DFT results

PBE gives Ga2LuAlO6 (R3, #146) (+1% uniaxial strain along [0001]) an a-axis length of 5.176 Å, a unit-cell parameter c of 13.72 Å, a ρ of 6.847 g/cm³, a mean nearest-neighbour (NN) spacing of 1.960 Å, a distance from lutetium to the closest atom in its first coordination shell of 2.150 Å and a maximum distance from Lu to its first-shell neighbors of 2.344 Å.

r2SCAN predicts that LiFeNb2O6 (Pmm2, #25) (at 8 GPa) has an a-axis length of 3.535 Å, a unit-cell edge length b of 7.758 Å, a unit-cell parameter c of 3.970 Å, a ρ of 5.256 g/cm³ and a mean nearest-neighbour (NN) spacing of 1.954 Å.

PBE predicts that HfTiS4 (P-4m2, #115) (at 12 GPa) has an a-axis length of 4.181 Å, a unit-cell parameter c of 6.030 Å, a ρ of 5.586 g/cm³, a mean nearest-neighbour (NN) spacing of 2.433 Å, a distance from hafnium to the closest atom in its first coordination shell of 2.466 Å and a maximum distance from Hf to its first-shell neighbors of 2.466 Å.

PBEsol gives HfZrMo2C4 (C2/m) (-1.6% biaxial strain in the (001) plane) an a-axis length of 10.34 Å, a unit-cell edge length b of 3.103 Å, a unit-cell parameter c of 5.538 Å, a ρ of 9.672 g/cm³, a mean nearest-neighbour (NN) spacing of 2.183 Å and a distance from molybdenum to the closest atom in its first coordination shell of 2.155 Å.

PBE gives YNb (Cm, #8) an a-axis length of 9.313 Å, a unit-cell edge length b of 6.001 Å, a unit-cell parameter c of 6.039 Å, a ρ of 6.152 g/cm³, a mean nearest-neighbour (NN) spacing of 2.903 Å and an angle β between the conventional lattice vectors a and c of 119.3 °.

PBEsol gives FeNiB2 (Pmn21) (+1% biaxial strain in the (001) plane) an a-axis length of 3.101 Å, a unit-cell edge length b of 5.147 Å, a unit-cell parameter c of 3.900 Å, a ρ of 7.264 g/cm³, a mean nearest-neighbour (NN) spacing of 1.960 Å and a distance from nickel to the closest atom in its first coordination shell of 2.095 Å.

PBEsol gives GeSi7 (R3m, #160) (-0.75% biaxial strain in the (0001) plane) an a-axis length of 3.834 Å, a unit-cell parameter c of 37.94 Å, a ρ of 2.778 g/cm³, a mean nearest-neighbour (NN) spacing of 2.350 Å, a distance from germanium to the closest atom in its first coordination shell of 2.366 Å and a maximum distance from Ge to its first-shell neighbors of 2.397 Å.

As measured, PdO2 (P42/mnm) has a = 4.483, c = 3.101 Å (powder) and a density of 7.44 g/cm³ (rutile, powder, pycnometric). PBE predicts that rutile PdO2 has an a-axis length of 4.589 Å, a unit-cell parameter c of 3.205 Å, a ρ of 6.811 g/cm³, a mean nearest-neighbour (NN) spacing of 2.002 Å, a distance from oxygen to the closest atom in its first coordination shell of 2.002 Å and a maximum distance from O to its first-shell neighbors of 2.028 Å.

Measurements on BaTiO3 (Pm-3m) find a = 4 Å (cubic perovskite) and a density of 6 g/cm³ (cubic perovskite, approximate). PBEsol predicts that cubic BaTiO3 (Pm-3m, #221) has an a-axis length of 3.973 Å, a ρ of 6.176 g/cm³, a mean nearest-neighbour (NN) spacing of 2.151 Å, a distance from oxygen to the closest atom in its first coordination shell of 1.986 Å and a maximum distance from O to its first-shell neighbors of 1.986 Å.

PBE gives Ba2SrTi3O9 (Cmmm) (-1.5% uniaxial strain along [001]) an a-axis length of 5.676 Å, a unit-cell edge length b of 17.01 Å, a unit-cell parameter c of 3.934 Å, a ρ of 5.682 g/cm³, a mean nearest-neighbour (NN) spacing of 2.148 Å and a distance from titanium to the closest atom in its first coordination shell of 1.967 Å.

LDA gives Ge4N4OS (Cm, #8) (-2% uniaxial strain along [010]) an a-axis length of 5.737 Å, a unit-cell edge length b of 9.645 Å, a unit-cell parameter c of 5.084 Å, a ρ of 4.659 g/cm³, a mean nearest-neighbour (NN) spacing of 1.833 Å and a distance from oxygen to the closest atom in its first coordination shell of 1.751 Å.

PBEsol predicts that BaCaTi2O6 (P4/mmm, #123) (+1% uniaxial strain along [001]) has an a-axis length of 5.527 Å, a unit-cell parameter c of 3.942 Å, a ρ of 5.091 g/cm³, a mean nearest-neighbour (NN) spacing of 2.118 Å, a distance from titanium to the closest atom in its first coordination shell of 1.955 Å and a maximum distance from Ti to its first-shell neighbors of 1.971 Å.

LDA predicts that Sn2HfGeSi2N8 (Pm) (+1.6% biaxial strain in the (001) plane) has an a-axis length of 8.288 Å, a unit-cell edge length b of 3.201 Å, a unit-cell parameter c of 8.175 Å, a ρ of 5.735 g/cm³, a mean nearest-neighbour (NN) spacing of 1.835 Å and a distance from germanium to the closest atom in its first coordination shell of 1.815 Å.

PBE gives Au2Ni3Sn2 (Cm, #8) (-0.8% uniaxial strain along [010]) an a-axis length of 11.76 Å, a unit-cell edge length b of 4.040 Å, a unit-cell parameter c of 5.352 Å, a ρ of 11.30 g/cm³, a mean nearest-neighbour (NN) spacing of 2.553 Å and a distance from nickel to the closest atom in its first coordination shell of 2.460 Å.

Experiment gives unstrained FeI2 (CdI2 type, P-3m1) a = 4.048, c = 6.764 Å. Experiment gives unstrained FeI2 (hexagonal, P-3m1) a density of 5.31 g/cm³. rev-vdW-DF2 predicts that FeI2 (P-3m1, #164) (+2% biaxial strain in the (0001) plane) has an a-axis length of 4.038 Å, a unit-cell parameter c of 6.544 Å, a ρ of 5.565 g/cm³, a mean nearest-neighbour (NN) spacing of 2.822 Å, a distance from iodine to the closest atom in its first coordination shell of 2.822 Å and a maximum distance from I to its first-shell neighbors of 2.822 Å.

PBE+D3(BJ) predicts that Fe4STe3 (Pmm2, #25) has an a-axis length of 3.556 Å, a unit-cell edge length b of 7.120 Å, a unit-cell parameter c of 6.066 Å, a ρ of 6.901 g/cm³, a mean nearest-neighbour (NN) spacing of 2.397 Å and a shortest Fe nearest-neighbor distance of 2.237 Å.

PBE gives La3Pd5Ni2As4 (C2/m, #12) an a-axis length of 16.03 Å, a unit-cell edge length b of 4.229 Å, a unit-cell parameter c of 9.548 Å and an angle β between the conventional lattice vectors a and c of 126.5 °.

PBE predicts that W2MoO9 (P4/mmm, #123) has an a-axis length of 3.823 Å, a unit-cell parameter c of 11.47 Å, a ρ of 6.019 g/cm³ and a mean nearest-neighbour (NN) spacing of 1.911 Å.

PBE predicts that Ta4Nb2N3 (C2/m, #12) has an a-axis length of 5.297 Å, a unit-cell edge length b of 9.227 Å, a unit-cell parameter c of 4.973 Å, a ρ of 13.00 g/cm³, a mean nearest-neighbour (NN) spacing of 2.158 Å and an angle β between the conventional lattice vectors a and c of 90.01 °.

PBEsol gives CsRbSnF6 (P3m1, #156) an a-axis length of 6.180 Å, a unit-cell parameter c of 4.911 Å, a ρ of 4.611 g/cm³ and a mean nearest-neighbour (NN) spacing of 2.216 Å.

When ErZn5 (P6/mmm) is measured, a = 5.388, c = 4.185 Å (diffraction). PBE gives ErZn5 (P6/mmm, #191) an a-axis length of 5.344 Å, a unit-cell parameter c of 4.236 Å, a ρ of 7.833 g/cm³ and a mean nearest-neighbour (NN) spacing of 2.698 Å.

When unstrained In2O3 (corundum type, R-3c) is measured, a = 5.49, c = 14.52 Å and the density is 7.31 g/cm³ (calculated from cell). PBEsol gives rh-In2O3 (+2.25% uniaxial strain along [11-20]) an a-axis length of 5.514 Å, a unit-cell parameter c of 14.45 Å, a ρ of 7.163 g/cm³, a mean nearest-neighbour (NN) spacing of 2.133 Å, a distance from oxygen to the closest atom in its first coordination shell of 2.133 Å and a maximum distance from O to its first-shell neighbors of 2.282 Å.

PBEsol gives Pt2GeSi (P21/m, #11) an a-axis length of 5.661 Å, a unit-cell edge length b of 3.641 Å, a unit-cell parameter c of 6.050 Å, a ρ of 13.07 g/cm³, a mean nearest-neighbour (NN) spacing of 2.445 Å and an angle β between the conventional lattice vectors a and c of 90.26 °.

r2SCAN gives ZrTaNbN3 (Imm2, #44) (+2.4% biaxial strain in the (001) plane) an a-axis length of 3.221 Å, a unit-cell edge length b of 4.548 Å, a unit-cell parameter c of 9.355 Å, a ρ of 9.864 g/cm³, a mean nearest-neighbour (NN) spacing of 2.217 Å and a distance from nitrogen to the closest atom in its first coordination shell of 2.173 Å.

rev-vdW-DF2 predicts that MoVS4 (P-6m2) (at 1.5 GPa) has an a-axis length of 3.149 Å, a unit-cell parameter c of 11.82 Å, a ρ of 4.500 g/cm³, a mean nearest-neighbour (NN) spacing of 2.373 Å, a distance from molybdenum to the closest atom in its first coordination shell of 2.402 Å and a maximum distance from Mo to its first-shell neighbors of 2.402 Å.

PBEsol predicts that a sheet of Mo2SSe3 has an a-axis length of 3.234 Å, a unit-cell edge length b of 5.598 Å, a mean nearest-neighbour (NN) spacing of 2.452 Å, a distance between the outermost atomic planes of 3.378 Å, a distance from sulfur to the closest atom in its first coordination shell of 2.389 Å and a maximum distance from S to its first-shell neighbors of 2.395 Å.

r2SCAN gives WMo2GeSi5 (Cm) (-3.6% uniaxial strain along [010]) an a-axis length of 12.12 Å, a unit-cell edge length b of 4.401 Å, a unit-cell parameter c of 4.578 Å, a ρ of 8.152 g/cm³, a mean nearest-neighbour (NN) spacing of 2.556 Å and a distance from germanium to the closest atom in its first coordination shell of 2.586 Å.

When unstrained ZnO (zincite, P63mc) is measured, the density is 5.7 g/cm³. PBE predicts that ZnO (P42/mnm, #136) (-1% uniaxial strain along [001]) has an a-axis length of 5.647 Å, a unit-cell parameter c of 3.254 Å, a ρ of 5.209 g/cm³, a mean nearest-neighbour (NN) spacing of 1.969 Å, a distance from zinc to the closest atom in its first coordination shell of 1.969 Å and a maximum distance from Zn to its first-shell neighbors of 2.039 Å.

Experimentally, unstrained TaN (hexagonal, P-62m) has a density of 14.1 g/cm³ (directly measured, not X-ray density). Experimentally, unstrained TaN (ε, hexagonal, P-62m) has a = 5.191, c = 2.906 Å. PBEsol predicts that ε-TaN (P-62m, #189) (+1% biaxial strain in the (0001) plane) has an a-axis length of 5.236 Å, a unit-cell parameter c of 2.884 Å, a ρ of 14.19 g/cm³, a mean nearest-neighbour (NN) spacing of 2.089 Å, a distance from nitrogen to the closest atom in its first coordination shell of 2.052 Å and a maximum distance from N to its first-shell neighbors of 2.164 Å.

r2SCAN+D3(BJ) gives InGa3S4 (P3m1, #156) (+2% biaxial strain in the (0001) plane) an a-axis length of 3.715 Å, a unit-cell parameter c of 15.57 Å, a ρ of 4.035 g/cm³, a mean nearest-neighbour (NN) spacing of 2.398 Å, a distance from gallium to the closest atom in its first coordination shell of 2.366 Å and a maximum distance from Ga to its first-shell neighbors of 2.617 Å.

r2SCAN gives PbSnSTe (Pmm2, #25) (+3% biaxial strain in the (001) plane) an a-axis length of 4.441 Å, a unit-cell edge length b of 6.394 Å, a unit-cell parameter c of 4.576 Å, a ρ of 6.205 g/cm³, a mean nearest-neighbour (NN) spacing of 2.960 Å and a distance from lead to the closest atom in its first coordination shell of 3.178 Å.

PBEsol predicts that NaLiMo2O4 (C2/m, #12) (-0.8% biaxial strain in the (100) plane) has an a-axis length of 11.16 Å, a unit-cell edge length b of 2.788 Å, a unit-cell parameter c of 5.030 Å, a ρ of 6.117 g/cm³, a mean nearest-neighbour (NN) spacing of 2.085 Å and a distance from oxygen to the closest atom in its first coordination shell of 2.038 Å.